DFT results

Cu₄In₂Al₂S₆TeSe [P1] by r²SCAN -> average electron effective mass 0.18 m_e
YSc₃In₂N₆ [Amm2], -3.6% biaxial strain in (001), no Poisson relaxation by GGA-PBEsol -> elastic strain energy 50.57 meV atom⁻¹, mean in-plane stress σ∥ (positive = tensile) -20.03 GPa
antiperovskite Sc₃InN, at 1.5 gigapascals by GGA-PBEsol -> volume 17.0 Å^3/atom [expt.: Sc3InN (Pm-3m) at ambient pressure: volume 17.60 Å³/atom (diffraction)]
Mg₂Ni₂Si₃ [C2/m], uniaxially strained by +1% along [100] by PET-OMAD-S (machine-learned potential) -> elastic strain energy 0.726 meV atom⁻¹, longitudinal stress in uniaxial tension (+) or compression (−) 1.643 GPa
InGa4P2Bi3 [Imm2] by v2-sregTM -> density of states N(E) averaged over approximately EF ± 0.2 eV 0.090 states/eV per atom
Ga5As2Sb3 [R3m] by PET-MAD-S 1.6 (machine-learned potential) -> volume 26.5 Å^3/atom
fcc Fe [Fm3̄m], -1.5% uniaxial deformation along [110], cell otherwise fixed by r²SCAN (remark: doubtful: the cells may be in different spin or electronic states, so their differences needn't come from the stated change) -> shortest bond length from Fe to its first coordination sphere 2.540 angstrom
Ta₃W₂Mo₃ [Imm2] by PET-MAD-S 1.6 (machine-learned potential) -> volume 16.6 Å^3/atom
NiAu [R3̄m] by r²SCAN (remark: doubtful) -> net spin moment 0.29 Bohr magnetons per atom
Cu₂CoAl₄ [P4/mmm] by GGA-PBEsol -> lowest zone-centre optic mode frequency (negative when imaginary) 131.9 cm-1
MoW₃Te₈ [Cm] by HSE06+D3(BJ) -> density of states N(E) averaged over approximately EF ± 0.4 eV 0.156 states/eV per atom
MgRuNi₂C [P4/mmm] by LAK -> density of states N(E) averaged over approximately EF ± 0.2 eV 0.266 states/eV per atom
MnFe3Pd [I4mm] by PET-OMat-S (machine-learned potential) -> lowest zone-centre optic mode frequency (negative when imaginary) 118.1 cm-1
SnSeHBr [R3m] by r2SCAN+D3(BJ) (remark: doubtful: two programs disagree under rev-vdW-DF2) -> lattice constant c 20.43 angstrom
C₂H₁₂Ga₂N₂ [P2₁/c], at 2 gigapascals by rVV10 (remark: doubtful) -> average electron effective mass 1.54 m_e
La2YScO6 [P-6m2] by r²SCAN -> volume 19.7 Å^3/atom
CsNaPdSi₂ [P6̄m2] by LDA -> lowest zone-centre optic mode frequency (negative when imaginary) 39.42 cm-1
HfTi3Si2C6 [P3m1], +2.4% uniaxial strain along [11-20] by HSE -> calculated direct band gap 1.462 eV
MoNi₇ [Fm3̄m], ε_biax = -1.5% in the (001) plane by MACE-MPA-0 (machine-learned potential) -> volume 11.3 Å^3/atom
CdSe [R3m] by Stillinger-Weber (force field) -> G_VRH 31.28 GPa, E_Hill 78.54 GPa, single-crystal elastic constant C11 97.16 GPa, single-crystal elastic constant C12 33.77 GPa, single-crystal elastic constant C13 29.65 GPa, single-crystal elastic constant C33 101.3 GPa [expt.: CdSe (P63mc): shear modulus 15.3 GPa, Young's modulus 42.17 GPa (polycrystal, 295 K, from pulse-echo speeds of sound)]
Ca₂SiTe₄ [Cmmm] by r2SCAN-L -> density of states N(E) averaged over approximately EF ± 0.4 eV 0.255 states/eV per atom
LaNiO2 [P4/mmm] by OFR2 -> density of states N(E) averaged over approximately EF ± 0.2 eV 0.245 states/eV per atom, ⟨vF⟩ 4.156 10⁵ m/s, DOS spin polarization near EF -14.16 %, maximum spin magnetic moment on a single atom 0.681 μB
Mg₂La₃AlO₈ [Amm2] by MGGAC -> average electron effective mass 0.68 m_e
Zr₂SnS₂Se₄ [P3m1] by rev-vdW-DF2 (remark: doubtful: it includes the strain energy of another functional's geometry) -> E_form -1.13 eV/atom